First-principles data

Ba3HgN2O [No. 123] | r2SCAN meta-GGA | density ρ: 6.737 g/cm3 | average nearest-neighbour interatomic distance: 2.372 angstrom | cell length a: 4.122 angstrom | lattice parameter c: 9.522 angstrom
Au2Cd3Ir [No. 123], in the Mg3IrAu2 lattice | DFT (PBEsol) | out-of-plane (c-axis) ρλ product: 15.34 10⁻¹⁶ Ω m²
AgHfIn [No. 194] | DFT (PBEsol) | atomic volume: 20 A^3/atom
Ba3Lu4O9 [No. 146], +0.75% shear deformation between [1-100] and [0001] | DFT (PBEsol) | wavenumber of the lowest-lying optical phonon at the Brillouin zone centre (negative if imaginary): 32.80 cm⁻¹ | direction-averaged optical dielectric constant: 4.402 | orientationally averaged refractive index in the long-wavelength limit: 2.098
Ag2H6Sn [No. 164] | r²SCAN+SOC | electronic density of states near the Fermi level (within about 0.2 eV): 0.104 states/eV per atom
AlHfInNb [No. 99] | PET-OMat-S (machine-learned potential) | atomic volume: 19 A^3/atom
Cr3Si-type Nb3Sb, at a pressure of 8 GPa | DFT (PBEsol) (remark: doubtful) | electronic density of states near the Fermi level (within about 0.2 eV): 0.562 states/eV per atom
Nb4Pt [No. 87] | DFT (PBEsol) | atomic volume: 17 A^3/atom
NNbO [No. 12] | AM05 | calculated band gap: 1.5 eV [experiment: NNbO (P21/c): optical gap 2.1 eV (at an unstated temperature, on a film)]
BaSrAg2P2 [P-3m1] | TASK (remark: doubtful) | m_e*: 0.98 m_0
Hf2Ru [No. 164] | HSE06 hybrid DFT | wavenumber of the lowest-lying optical phonon at the Brillouin zone centre (negative if imaginary): 77.56 cm⁻¹
YNbO4 [P2/c], +2.4% uniaxial strain along [100], other dimensions held | HISS | wavenumber of the lowest-lying optical phonon at the Brillouin zone centre (negative if imaginary): 137.7 cm⁻¹
CaSnP2O8 [C2/m] | DFT (PBEsol) (remark: doubtful) | directional harmonic mean hole mass ⟨1/m_h*⟩⁻¹: 1.886 m_0
KScO2 [P63/mmc] | DFT (PBEsol) | atomic volume: 13 A^3/atom
CsCl-type RuTi, uniaxially strained by -4.5% along [111], zero transverse strain | DFT-LDA | wavenumber of the lowest-lying optical phonon at the Brillouin zone centre (negative if imaginary): 248.6 cm⁻¹
MoW3 [No. 71] | OFR2 | atomic volume: 16 A^3/atom
AlReSn [No. 129] | r2SCAN meta-GGA (remark: doubtful: the gap is so narrow that the bands may be inverted) | directional harmonic mean hole mass ⟨1/m_h*⟩⁻¹: 0.306 m_0
Br5Cs2MoO [No. 107], under biaxial strain of -1.5% in the (001) plane | HSE06 hybrid DFT | largest single-site spin moment (m_max): 0.480 Bohr magnetons | E_strain: 0.689 meV/atom | ⟨σ_∥⟩ (tension positive): -0.208 GPa
In2Al3N4Sb [R3m] | SevenNet-l3i5 (machine-learned potential) (remark: doubtful: it relaxed to a cell whose proportions differ from the given one's by over 8%) | bulk modulus K: 96 GPa
As3Au4PSr4 [No. 44], under biaxial strain of -1% in the (001) plane | HSE06 hybrid DFT (remark: without LO-TO splitting) | highest optical phonon frequency at Γ: 306 cm⁻¹
CuO [No. 131], +1.2% [001] uniaxial strain | PBEsol+DMFT | maximum PM-phase persistent d-shell moment: 0.832 Bohr magnetons | max. instantaneous d moment: 0.937 Bohr magnetons
SnBi4S7 [P-3m1], +1.2% uniaxial strain along [11-20] | vdW-DF2 | E_strain: 0.788 meV/atom | uniaxial stress (tension positive): 0.744 GPa
KTe [P63/mmc] | r2SCAN meta-GGA (remark: without LO-TO splitting) | highest optical phonon frequency at Γ: 175 cm⁻¹
O4PbPt [No. 109], in the SnPtO4 lattice | r2SCAN meta-GGA (remark: without LO-TO splitting) | highest optical phonon frequency at Γ: 820 cm⁻¹